Calculated properties

With r²SCAN+rVV10, we obtain for rhombohedral Cs3Ce3PaSe8 (space group R-3m) a magnetic moment at the Ce site of 1.01 Bohr magnetons and a magnetic moment at the Pa site of -0.97 Bohr magnetons. Calculations on CuMn2S4 (space group Fd-3m) with r2SCAN meta-GGA yield a magnetic moment at the Cu site of -0.14 Bohr magnetons, a magnetic moment at the Mn site of 3.54 Bohr magnetons and a magnetic moment at the S site of -0.09 Bohr magnetons. Calculations on trigonal NaMgVCl6 (space group P-31c) with r²SCAN+U yield a magnetic moment at the V site of 1.76 Bohr magnetons. With r²SCAN+U, we obtain for monoclinic Ag3NiPd3O8 (space group C2/m) a magnetic moment at the Ni site of 1.67 Bohr magnetons. With r2SCAN meta-GGA, we obtain for cubic Ba4ScNb3O12 (space group Im-3m) a magnetic moment at the Nb site of 0.09 Bohr magnetons. With r²SCAN+rVV10, we obtain for monoclinic Rb2CeScSe4 (space group P2/m) a magnetic moment at the Ce site of 1.00 Bohr magnetons. With r²SCAN+U, we obtain for tetragonal Mg30ZnFeO32 (space group P4/mmm) a magnetic moment at the Fe site of 3.42 Bohr magnetons. With r²SCAN+U+rVV10, we obtain for trigonal KTl3Mn2Cl9 (space group P-3m1) a magnetic moment at the Mn site of 4.14 Bohr magnetons. Calculations on orthorhombic RhPd14Sn (space group Amm2) with r2SCAN meta-GGA yield a magnetic moment at the Rh site of 0.94 Bohr magnetons. Calculations on monoclinic KPtCl6 (space group C2/c) with r²SCAN+rVV10 yield a magnetic moment at the Pt site of 0.15 Bohr magnetons. Calculations on rhombohedral Sr3FeRhO6 (space group R-3c) with r²SCAN+U yield a magnetic moment at the Fe site of 3.96 Bohr magnetons, a magnetic moment at the Rh site of 0.06 Bohr magnetons and a magnetic moment at the O site of 0.11 Bohr magnetons. With r²SCAN+U, we obtain for orthorhombic CaBiMn2O6 (space group Pmn21) a magnetic moment at the Mn site of 3.15 Bohr magnetons. Calculations on trigonal Rb3LiCu2Br8 (space group P-3m1) with r²SCAN+rVV10 yield a magnetic moment at the Cu site of 0.47 Bohr magnetons. Calculations on rhombohedral Li4YPu3S8 (space group R-3m) with r2SCAN meta-GGA yield a magnetic moment at the Pu site of 4.72 Bohr magnetons. With r2SCAN meta-GGA, we obtain for Ba3Sr4Mg (space group P4/mmm) a magnetic moment at the Mg site of -0.08 Bohr magnetons. Calculations on cubic Hf6InSn (space group Pm-3) with r2SCAN meta-GGA yield a magnetic moment at the Hf site of 0.06 Bohr magnetons. Calculations on trigonal CaPdNpO6 (space group P-31c) with r2SCAN meta-GGA yield a magnetic moment at the Np site of 1.04 Bohr magnetons and a magnetic moment at the O site of -0.04 Bohr magnetons. With r2SCAN meta-GGA, we obtain for monoclinic FePt (iron platinum) (space group C2/m) a magnetic moment at the Fe site of 3.25 Bohr magnetons and a magnetic moment at the Pt site of 0.39 Bohr magnetons. Experiment gives FePt (chemically ordered) an ordered moment of 2.8 μB (for Fe, neutron diffraction). Calculations on hexagonal K2CrF6 (potassium hexafluorochromate(IV)) (space group P63mc) with r²SCAN+U yield a magnetic moment at the Cr site of 1.63 Bohr magnetons. Calculations on trigonal K3LiMn2Cl9 (space group P-3m1) with r²SCAN+U yield a magnetic moment at the Mn site of 4.18 Bohr magnetons. Calculations on orthorhombic SrEuW4O12 (space group Pmm2) with r²SCAN+U yield a magnetic moment at the Eu site of 6.67 Bohr magnetons. Calculations on CoNiCu2 (space group R3m) with r2SCAN meta-GGA yield a magnetic moment at the Co site of 1.98 Bohr magnetons and a magnetic moment at the Ni site of 0.68 Bohr magnetons. With r2SCAN meta-GGA, we obtain for VPd6Au3 (space group P21/m) a magnetic moment at the V site of 1.46 Bohr magnetons. With r2SCAN meta-GGA, we obtain for Na3TcO4 (space group P2/c) a magnetic moment at the Tc site of 1.04 Bohr magnetons. With r²SCAN+U, we obtain for monoclinic NiMnIn2O6 (space group P21/c) a magnetic moment at the Ni site of 1.66 Bohr magnetons and a magnetic moment at the Mn site of 2.73 Bohr magnetons. In the lab, NiMnIn2O6 (P21/c) shows an ordered moment of 2.17 μB (for Ni, 1.5 K, neutron powder diffraction) and an ordered moment of 3 μB (for Mn, 1.5 K, neutron powder diffraction). Calculations on triclinic TlVI4 (space group P-1) with r²SCAN+U+rVV10 yield a magnetic moment at the V site of 2.10 Bohr magnetons. With r2SCAN meta-GGA, we obtain for monoclinic SrY3Ir (space group P21/m) a magnetic moment at the Sr site of 0.10 Bohr magnetons. With r2SCAN meta-GGA, we obtain for rhombohedral Ti2CuAl3 (space group R-3m) a magnetic moment at the Ti site of 0.73 Bohr magnetons. With r²SCAN+U+rVV10, we obtain for triclinic K4MnRu4(CO3)8·8H2O (space group P-1) a magnetic moment at the Mn site of 4.27 Bohr magnetons. With r2SCAN meta-GGA, we obtain for orthorhombic UGeH (space group Cmcm) a magnetic moment at the U site of 2.12 Bohr magnetons and a magnetic moment at the H site of 0.04 Bohr magnetons. Calculations on trigonal TlCuNpBr6 (space group P-31c) with r²SCAN+U+rVV10 yield a magnetic moment at the Np site of 3.00 Bohr magnetons. Calculations on triclinic K2FeMo2O8·2H2O (space group P-1) with r²SCAN+U yield a magnetic moment at the Fe site of 3.47 Bohr magnetons.